Calculated properties

AlBaO₈V₂ (P3̄m1) by r²SCAN => Ba 5p orbital occupancy per atom 5.9, E_F-referenced center of mass of the occupied Ba 5p partial DOS -10.23 eV, Al 3p orbital occupancy per atom 0.6, E_F-referenced center of mass of the occupied Al 3p partial DOS -4.15 eV, V 3d orbital occupancy per atom 3.0, E_F-referenced center of mass of the occupied V 3d partial DOS -3.05 eV
O₁₂P₃SbV₂ (C2/c) by r2SCAN+U shifted to the HSE06 gap => n(589 nm) at 5° from the a axis 1.83, n_b(589 nm) 1.84, refractive index at 589 nm nearly normal to the ab plane 1.95
MnGaPa2O8 (C2/m) by r²SCAN => m_h* along a 1.3 m_e, m_h* (∥ b) 8.9 m_e
CCoLiO₇P (P2₁) by r2SCAN+U => average electron effective mass 1.30 m_e
palladium (I4/mmm) by r²SCAN => cell volume per atom 15 Å3/atom [lab value: Pd (Fm-3m): volume 14.71 Å³/atom (diffraction)]
Pd₄Sn₃Sr₄ (C2/c) by r²SCAN => cell volume per atom 26 Å3/atom
Tl2ErInI6 (R3) by HSE06 (remark: 4f levels left out) => computed bandgap energy 3.2 eV
SSe₃Sn₂ (Pmn2₁) by r2SCAN+rVV10 shifted to the HSE06 gap => computed absorption onset energy minus bandgap 0.68 eV, photon energy at which the direct absorption coefficient reaches 10 μm⁻¹ 2.33 eV, α_dir(589 nm) 3.8 per μm, maximum theoretical PV efficiency for a 0.5-micrometer-thick absorber (direct absorption only) 16.3 %
Mn3Co (I4/mmm) by r²SCAN => unscreened Drude plasma frequency ħω_p 2.98 eV, lowest of the three principal unscreened plasma energies 2.08 eV, solar absorptivity of the opaque material 44 %, visible light transmission (VLT) through a 10 nm film 17 %, average imaginary part of the interband relative permittivity (800–2500 nm) 29
La₆NiRh₂ (P2₁/c) by r²SCAN => D(E_F) 1.05 per eV per atom
HfMgPd₃ (Cm) by r²SCAN => resistivity–mean free path product along the worst axis 14.2 ×10⁻¹⁶ Ω m²
beryllium metaphosphate (C222₁) by r²SCAN => E_g (r2SCAN, no SOC) 6.72 eV